Formula; Symmetry; System; Method; Remark; Result; observed
cubic LaCu3O4; Pm-3n, no. 223; -; HSE12s; -; volume 12 Å³/atom; -
monoclinic Fe2Pt2PdNi2; C2/m, no. 12; -; r²SCAN; doubtful: it includes the strain energy of another functional's geometry; energy of formation -0.2 eV/atom; -
Ni2V2O7; C2/c; -; r²SCAN; not the ground state; volume 13 Å³/atom; Ni2V2O7 (P21/c): volume 11.33 Å³/atom (diffraction)
monoclinic BiAlB2O6; C2, no. 5; applied [100]–[010] shear of +3.38%; WC; -; theoretical band gap 4.1 eV; -
SrPdIrAl5; Imm2; -; HSE; -; "density of states within about 0.2 eV of the Fermi level 0.343 states/eV per atom; shear modulus (Hill average) 42.08 GPa; Young's modulus (Hill average) 106.9 GPa; Poisson's ratio (Hill average) 0.270; longitudinal speed of sound in a polycrystal 4.837 km/s; transverse speed of sound in a polycrystal 2.716 km/s"; -
Mn4Co3Pd; P4/mmm; -; GGA-PBEsol; -; "density 8.744 g/cm³; mean distance to the nearest neighbour 2.474 Å; lattice constant a 2.862 Å; lattice constant c 11.66 Å; mean distance from the Pd site to its 8 nearest neighbours 2.628 Å"; -
Cs2AlH5; P4/mmm; -; SevenNet-l3i5 (machine-learned potential); -; "elastic constant C44 14.35 GPa; Poisson's ratio (Hill average) 0.203; longitudinal speed of sound in a polycrystal 3.316 km/s; transverse speed of sound in a polycrystal 2.025 km/s; elastic Debye temperature 243.9 K"; -
CaZn7O12; Im-3; -; GGA-PBEsol; -; volume 10 Å³/atom; -